EV93 gives Br2Fe (C2/m) (on the lattice of MnBr2) a magnetic moment per atom of 0.00 μ_B/atom. In experiments on unstrained Br2Fe (P-3m1), the saturation moment per atom is 1.416 μB (in a saturating field, 4.2 K, magnetization above the metamagnetic transition at 3.15 T).